Within r²SCAN, InNbTa (I4mm) is found to have an average volume per atom of 19.2 Å³/atom.
Within r²SCAN, AlGa2La8 (C2/m) is found to have an average volume per atom of 31.7 Å³/atom.
PdAgLiBr6 (P-31c) was studied in r2SCAN+rVV10, where its average volume per atom equals 24.9 Å³/atom.
In experiments on Mg3Cs4F10 (Cmce), the volume is 17.97 Å³/atom (293 K, diffraction). Within r²SCAN, Mg3Cs4F10 (Cmce) is found to have an average volume per atom of 17.9 Å³/atom.
ThCoSiC (P4/nmm) was studied in r²SCAN, where its average volume per atom equals 15.2 Å³/atom.
Within r2SCAN+rVV10, HfK4Se4 (P4_2/nmc) is found to have an average volume per atom of 34.0 Å³/atom.
Within r²SCAN, NbTa3C (C2/m) is found to have an average volume per atom of 15.6 Å³/atom.
In4Sc2YLa (R-3m) was studied in r²SCAN, where its average volume per atom equals 25.6 Å³/atom.
Within r²SCAN, NiPd12Cu3 (P4/mmm) is found to have an average volume per atom of 14.1 Å³/atom.
Within r²SCAN, CaSn2O2(PO4)2 (Fddd) is found to have an average volume per atom of 12.1 Å³/atom.
Within r2SCAN+rVV10, C11H8CdClN3S (P-1) is found to have an average volume per atom of 11.6 Å³/atom.
Within r²SCAN, RhMgAc2O6 (P2_1/c) is found to have an average volume per atom of 12.8 Å³/atom.
C13H12N4O2S2 (P-1) was studied in r2SCAN+rVV10, where its average volume per atom equals 9.9 Å³/atom.
Rb4OI2 (I4/mmm) was studied in r2SCAN+rVV10, where its average volume per atom equals 38.9 Å³/atom.
Within r²SCAN, Pt4Si (P4/nmm) is found to have an average volume per atom of 15.4 Å³/atom.
Within r²SCAN, Al2AgY5 (I4/mcm) is found to have an average volume per atom of 27.2 Å³/atom.
Zr6Ni16Ge7 (Fm-3m) was studied in r²SCAN, where its average volume per atom equals 13.3 Å³/atom.
MgSi (Cmcm) was studied in r²SCAN, where its average volume per atom equals 18.6 Å³/atom.
Al2CrW (F-43m) was studied in r²SCAN, where its average volume per atom equals 13.7 Å³/atom.
In experiments on Pb5O4(SO4) (P21/c), the volume is 17.52 Å³/atom (diffraction). tetrabasic lead sulfate (P2_1/c) was studied in r²SCAN, where its average volume per atom equals 18.2 Å³/atom.
Within r2SCAN+rVV10, WOTe7Br5 (Pcca) is found to have an average volume per atom of 31.4 Å³/atom.
CuMg3Y (I4mm) was studied in r²SCAN, where its average volume per atom equals 22.6 Å³/atom.
Within r²SCAN, Pd4AcH6 (P1) is found to have an average volume per atom of 11.3 Å³/atom.
Within r²SCAN, GaIrNiV (I-4m2) is found to have an average volume per atom of 12.9 Å³/atom.
Within r²SCAN, Ni4LaCaSi2 (P-6m2) is found to have an average volume per atom of 17.1 Å³/atom.
When La2Ni5B4 (C2/m) is measured, the volume is 13.41 Å³/atom (diffraction). Within r²SCAN, La2Ni5B4 (C2/m) is found to have an average volume per atom of 12.6 Å³/atom.
Within r2SCAN+U, Cr2ScYO6 (R3) is found to have an average volume per atom of 10.9 Å³/atom.
MgCuSi2O6 (C2/c) was studied in r2SCAN+U, where its average volume per atom equals 10.3 Å³/atom.
Within r2SCAN+rVV10, SrSbAs (P2_1/m) is found to have an average volume per atom of 28.6 Å³/atom.
CeKRbF6 (P-31c) was studied in r²SCAN, where its average volume per atom equals 21.9 Å³/atom.
Zn2Co2La (C2/m) was studied in r²SCAN, where its average volume per atom equals 18.4 Å³/atom.
Np2LiI8 (P-1) was studied in r2SCAN+rVV10, where its average volume per atom equals 42.5 Å³/atom.